Simulation summary

alpha-CsPbBr3, +1.6% axial strain along [111] at fixed cross-section; GLLB-SC; calculated band gap: 3.05 eV
rhombohedral Cs2Zn3ZrF12 in R-3m, under biaxial strain of +3.6% in the (0001) plane; MS2; calculated band gap: 4.02 eV
orthorhombic LiFePO4 in Fdd2, alternating spin-up and spin-down (001) planes; HSEsol; calculated band gap: 3.65 eV
perovskite BaSnO3; GW (G0W0@PBE); calculated band gap: 2.11 eV; vs measured: band gap = 2.99 eV (cubic perovskite, single crystal, 300 K, optical absorption)
BaPt5 in P6/mmm, -0.75% biaxial strain in the (0001) plane; DFT-r2SCAN; calculated band gap: 0.00 eV
orthorhombic Pb2TiSnO6 in Pmm2; DFT-HSE06; calculated band gap: 3.10 eV
rhombohedral Ru4PbSi3 in R3; DFT-PBE; calculated band gap: 0.00 eV
PbMoO5 in Amm2; DFT-HSE06; calculated band gap: 1.09 eV
monoclinic YScGa4N6 in Cm; MS2; calculated band gap: 2.80 eV
cubic FeCoNi2 in Fm-3m; DFT-PBE; calculated band gap: 0.00 eV
quartz-type BPO4 in P3121; PBE0@PBE; calculated band gap: 10.05 eV
trigonal InAl2BN4 in P3m1; TPSS; calculated band gap: 0.98 eV
ordered W0.5Mo0.5S2, freestanding sheet; rev-vdW-DF2; calculated band gap: 1.79 eV
Mg3H4Se5 in P-3m1; DFT-HSE06; calculated band gap: 3.52 eV
tetragonal MnFeNi2 in I-4m2; RPBE; calculated band gap: 0.00 eV
rhombohedral Ga2NSb in R3m, cell parameters taken from Ga2NAs; DFT-PBE; calculated band gap: 0.00 eV
monoclinic Ag5CuSn2 in P21/m, +2.4% axial strain along [001] at fixed cross-section; DFT-PBE; calculated band gap: 0.00 eV
TiSnS4, sheet, on the lattice of TiSnSe4; DFT-PBEsol (remark: doubtful: the gap is so narrow that the bands may be crossed or inverted); calculated band gap: 0.12 eV
zinc-blende BP in F-43m; SCAN; calculated band gap: 1.52 eV; vs measured: band gap = 2.0 eV (adamantine, 300 K)
tetragonal NiCuAl4 in P4/mmm, cell parameters taken from AgCuAl4; DFT-PBE; calculated band gap: 0.00 eV
monoclinic GaAlO3 in C2/m, +1.8% shear strain between [010] and [001]; DFT-PBEsol; calculated band gap: 3.31 eV; vs measured: GaAlO3 (alloy, R-3c): band gap = 6.45 eV (film, XPS energy-loss onset)
orthorhombic ordered In0.25Al0.75Sb in Pmm2, under biaxial strain of -2.25% in the (100) plane; TASK; calculated band gap: 1.50 eV
rhombohedral Hf2IrAgSn2 in R3m, +1.6% axial strain along [1-100] at fixed cross-section; DFT-PBE; calculated band gap: 0.71 eV
tetragonal LuNbO4 in P-4m2, at a pressure of 12 GPa; HSE06@PBE; calculated band gap: 3.89 eV
monoclinic VSnS4 in P2/m, cell parameters taken from VSnSe4; DFT-HSE06; calculated band gap: 0.00 eV
D023 HfAl3 in I4/mmm, under biaxial strain of +1% in the (110) plane; DFT-PBEsol; calculated band gap: 0.00 eV; vs measured: unstrained HfAl3 (I4/mmm): band gap = 0 eV (metallic, no gap)
W2MoO9 in Cmmm, -2.25% biaxial strain in the (001) plane; HSE06@PBE; calculated band gap: 1.87 eV
wurtzite AlSb; GW (G0W0@PBE); calculated band gap: 1.44 eV; vs measured: AlSb (zincblende, F-43m): band gap = 1.65 eV
rhombohedral Ca2NCl in R-3m, -3% axial strain along [0001] at fixed cross-section; HSE06@PBE; calculated band gap: 3.59 eV
monoclinic CrTiCN in Cm, +3.6% uniaxial deformation along [010]; DFT-PBE; calculated band gap: 0.00 eV
orthorhombic ZnGePAs in I212121; HSE06@PBE; calculated band gap: 1.30 eV
Li3LaPBi in P3m1; GW (G0W0@PBE); calculated band gap: 0.36 eV